DFT results

rSCAN predicts that FeGaGe (iron gallium germanide) (space group F-43m, #216) (remark: doubtful: a missing or small moment may come from starting with too little spin, or none) has a volume per atom of 14.7 Å3/atom.
GGA-PBEsol gives BaCa₃S₄ (barium calcium sulfide) (space group Cmmm, #65) (applied [001]–[100] shear of +1.5%) (remark: without LO-TO splitting) an ω_max(Γ) of 274 1/cm.
PET-OMAD-S (machine-learned potential) predicts that intermetallic NbRh₂Pd (space group P4/mmm, #123) has a volume per atom of 14.4 Å3/atom.
SevenNet-0 (machine-learned potential) predicts that CaNiGa2 (space group Cmcm) has a volume per atom of 18.3 Å3/atom. When CaNiGa2 (Cmcm) is measured, the volume is 18.29 Å³/atom (293 K, diffraction).